PrN (Fm-3m), +0.5% biaxial strain in the (001) plane by DFT-PBEsol => net magnetic moment 0.92 μB/atom
EuCo2Al9 (P6/mmm, #191) by DFT-PBEsol => net magnetic moment 0.58 μB/atom
SrCo3Rh4O12 (Im-3, #204) by PBE+U => net magnetic moment 0.10 μB/atom
MnPbF6 (P4/mmm, #123) by LDA+U => net magnetic moment 0.49 μB/atom
CoZnGe4 (I4/mcm, #140) by DFT-PBE => net magnetic moment 0.00 μB/atom
Ni2OTe (P3m1), on the lattice of Mn2OTe by DFT-PBE => net magnetic moment 0.45 μB/atom
CaFe2As2O8 (P1, #1) by DFT (r2SCAN) => net magnetic moment 0.62 μB/atom
LaCoAsO (P4/nmm, #129), pressure: 4 GPa by DFT-PBEsol => net magnetic moment 0.13 μB/atom; vs measured: LaCoAsO (P4/nmm) at ambient pressure: saturation moment per atom = 0.0975 μB (powder, VSM)
Ni3CdGe4S8 (Pm, #6) by DFT (r2SCAN) (remark: doubtful) => net magnetic moment 0.11 μB/atom
Sr4IrNiO8 (Cmmm) by DFT (r2SCAN) => net magnetic moment 0.00 μB/atom
ordered K0.5Rb0.5MnF3 (Fm-3m, #225), (001)-plane biaxial strain: +2.25%, cell clamped out of plane by DFT-PBEsol => net magnetic moment 0.00 μB/atom
rutile FeF2 (P42/mnm, #136), using the MnF2 cell parameters by DFT-PBEsol => net magnetic moment 0.00 μB/atom; vs measured: FeF2 (amorphous): saturation moment per atom = 1.3 μB (film, approximate; saturated at high field, below 21 K, magnetization)
FeSb (P63/mmc, #194), collinear AFM, moments changing sign from one (10-10) plane to the next by WC => net magnetic moment 0.00 μB/atom
Pb2FeBiO6 (Fm-3m, #225), pressure: 5 GPa by PW91 (remark: not the ground state) => net magnetic moment 0.29 μB/atom
ferrite (Fe), (001) plane strained biaxially by +2% by revTPSS => net magnetic moment 2.22 μB/atom; vs measured: unstrained Fe (Im-3m): saturation moment per atom = 2.2 μB (bulk)
NaMgNdHg (F-43m, #216), -2% [001] uniaxial strain by DFT (r2SCAN) (remark: not the ground state) => net magnetic moment 1.11 μB/atom
HfMoTi2O8 (C222, #21) by DFT (LDA) => net magnetic moment 0.14 μB/atom
WVS2Te2 (P3m1), +1.5% biaxial strain in the (0001) plane by DFT (LDA) => net magnetic moment 0.11 μB/atom
La2RuAlO6 (I4/m, #87), (001)-plane biaxial strain: +1%, cell clamped out of plane by DFT-PBEsol => net magnetic moment 0.10 μB/atom
Mn2PtNi5 (P4/mmm, #123) by DFT (r2SCAN) => net magnetic moment 1.37 μB/atom
NiO, freestanding sheet by WC => net magnetic moment 0.59 μB/atom
TiV2NbO8 (Cmm2), +3.38% shear strain between [001] and [100] by DFT-PBE => net magnetic moment 0.25 μB/atom
ZrVCo (Amm2, #38) by DFT-PBE => net magnetic moment 0.00 μB/atom
Ba2CoMoO6 (Fm-3m), at 10 GPa by DFT (r2SCAN) => net magnetic moment 0.30 μB/atom